Calculated properties

Within GGA-PBE, ordered Na₀.₄Li₀.₆F (space group I4/mmm, #139) (under biaxial strain of -1.5% in the (001) plane) is found to have a volume of 10 Å³ per atom. the zinc manganese silicide ZnMn₂Si₂ (space group Pmma, #51) was studied in GGA-PBE, where its largest spin moment on one atom equals 1.580 μB. rock-salt TaC (space group Fm-3m, #225) was studied in r2SCAN meta-GGA (remark: without LO-TO splitting), where its highest zone-center phonon equals 534 cm⁻¹. Within GGA-PBEsol, ordered Sn₀.₅Ge₀.₅S₀.₅Se₀.₅ (space group Pm, #6) is found to have an electron effective mass of 0.32 electron masses. NiMn (space group P4/mmm) (on the lattice of NiPt) was studied in GGA-PBE, where its density of states within about 0.2 eV of the Fermi level equals 0.637 states/eV per atom, its mean Fermi velocity equals 4.420 10⁵ m/s, its spin polarisation near the Fermi level equals -31.20 % and its largest spin moment on one atom equals 3.569 μB. Within GGA-PBEsol, ordered ZnS₀.₆₂₅Se₀.₃₇₅ (space group P3m1, #156) (+3% (0001) biaxial strain, out-of-plane dimension fixed) is found to have a calculated band gap of 1.2 eV. Within DFT-LDA, HgSe (space group Fm-3m) (on the lattice of PbSe) is found to have a density of states within about 0.2 eV of the Fermi level of 0.701 states/eV per atom, a mean Fermi velocity of 5.163 10⁵ m/s, an elastic constant C12 of 18.97 GPa and an elastic constant C44 of 15.83 GPa. the yttrium scandium indium nitride YSc₂In₃N₆ (space group P3m1, #156) (under biaxial strain of +2% in the (0001) plane) was studied in GGA-PBEsol, where its calculated smallest direct gap equals 1.441 eV. Within SevenNet-l3i5 (machine-learned potential), WCoPtNi intermetallic (space group Pmmm, #47) is found to have a formation energy of -0.2 eV per atom. Within PET-OMat-S (machine-learned potential), Mn₃Fe₃Ni₄ intermetallic (space group P4/mmm, #123) (+1.2% [110] uniaxial strain) is found to have an energy relative to the unstrained cell of 0.463 meV/atom and a uniaxial stress, positive in tension of 1.185 GPa. In the lab, PbTe (Fm-3m) at ambient pressure shows a bulk modulus of 41.1 GPa (303 K). the lead telluride PbTe (space group Fm-3m, #225) (at a pressure of 4 GPa) was studied in PET-OMat-S (machine-learned potential), where its bulk modulus equals 51 GPa. the hafnium zirconium tungsten nitride HfZrWN₃ (space group P3m1, #156) was studied in SevenNet-l3i5 (machine-learned potential), where its shear modulus (Hill average) equals 71.07 GPa, its Young's modulus (Hill average) equals 197.6 GPa, its elastic constant C11 equals 415.7 GPa, its elastic constant C12 equals 276.2 GPa, its elastic constant C13 equals 240.8 GPa and its elastic constant C33 equals 373.3 GPa. Within rev-vdW-DF2, Zr₃Ta₃Sn₄ intermetallic (space group Amm2, #38) (with the lattice vectors of Zr₃Ta₃Pb₄) is found to have a density of states within about 0.2 eV of the Fermi level of 0.509 states/eV per atom. Within PET-MAD-S 1.6 (machine-learned potential), ordered ZnPbAs₁.₅P₀.₅ (space group R3m, #160) is found to have a lowest optical phonon at the zone centre (negative if imaginary) of 29.42 cm⁻¹. Within r2SCAN meta-GGA, ScCu3Se3 (space group R-3) (+1.5% biaxial strain in the (0001) plane) is found to have a strain normal to the (0001) plane of -0.982 %. Within GGA-PBE, the lithium nickel niobium oxide Li₂Ni₃NbO₈ (space group P6₃mc, #186) (under biaxial strain of -4.5% in the (0001) plane) is found to have a volume of 9 Å³ per atom. In₂Al₂N₃As (space group Pm, #6) ([100], [010] shear strain component = +1.12%) was studied in GGA-PBEsol, where its mean distance to the nearest neighbour equals 2.034 Å, its shortest distance from As to its first shell of neighbours equals 2.342 Å and its longest distance from As to its first shell of neighbours equals 2.554 Å. the rubidium cobalt fluoride Rb₃Co₂F₇ (space group Fmm2, #42) was studied in PBE+U, where its largest spin moment on one atom equals 2.810 μB. Within r2SCAN meta-GGA, Ca₄GeN₄ (space group P2₁/c, #14) (remark: doubtful) is found to have a hole mass (harmonic mean over directions) of 1.218 m_e. Within GGA-PBEsol, YAlN2 (space group P4/mmm) is found to have an elastic Debye temperature of 759.3 K. As measured, HfO2 (P21/c) has a smallest direct gap of 5.61 eV (monoclinic, powder, 300 K, diffuse reflectance). monoclinic HfO2 (space group P21/c) was studied in PBE+rVV10L, where its calculated smallest direct gap equals 4.058 eV. Within GGA-PBE, the sodium tin oxide NaSnO₃ (space group P4mm, #99) (remark: doubtful: the average over energy may be far from the value at the Fermi level itself, and can even change the other way) is found to have a density of states within about 0.2 eV of the Fermi level of 1.015 states/eV per atom. Within MACE-MPA-0 (machine-learned potential), Mg2CoZnO4 (space group P4mm) (remark: not the ground state) is found to have a lowest optical phonon at the zone centre (negative if imaginary) of 114.7 cm⁻¹. Within GGA-PBE, ordered PbZr₀.₅Hf₀.₅O₃ (space group Cm, #8) (remark: doubtful) is found to have an electron effective mass of 0.36 electron masses. Within DFT-LDA, GeSb₂S₄ (space group R3m, #160) (remark: doubtful: it includes the strain energy of another functional's geometry) is found to have a formation energy of -0.4 eV per atom. An isolated sheet of silver bromide AgBr was studied in GGA-PBEsol, where its ionization energy equals 6.3 eV. ordered SrZr₀.₅Ti₀.₅O₃ (space group I4/m, #87) (at a pressure of 6 GPa) was studied in r2SCAN+rVV10, where its volume equals 12 Å³ per atom. the chromium vanadium oxide CrVO₄ (space group P-42₁m, #113) (+2.4% (100) biaxial strain, out-of-plane dimension fixed) was studied in PBEsol+U, where its magnetic moment equals 0.5 μB per atom. Within PET-MAD-S 1.6 (machine-learned potential), AlB₄As₅ (space group R3m, #160) is found to have a lowest optical phonon at the zone centre (negative if imaginary) of 71.67 cm⁻¹. Within revTPSS, ordered W₀.₅Mo₀.₅O₃ (space group P2₁/m, #11) (remark: doubtful: it includes the strain energy of another functional's geometry) is found to have a formation energy of -1.9 eV per atom. Within r2SCAN meta-GGA, a sheet of Ga2SeS (remark: doubtful) is found to have an electron affinity of 3.7 eV. Within GGA-PBE, Si₃GeN₄SeO (space group P1, #1) (remark: doubtful) is found to have a hole mass (harmonic mean over directions) of 1.967 m_e.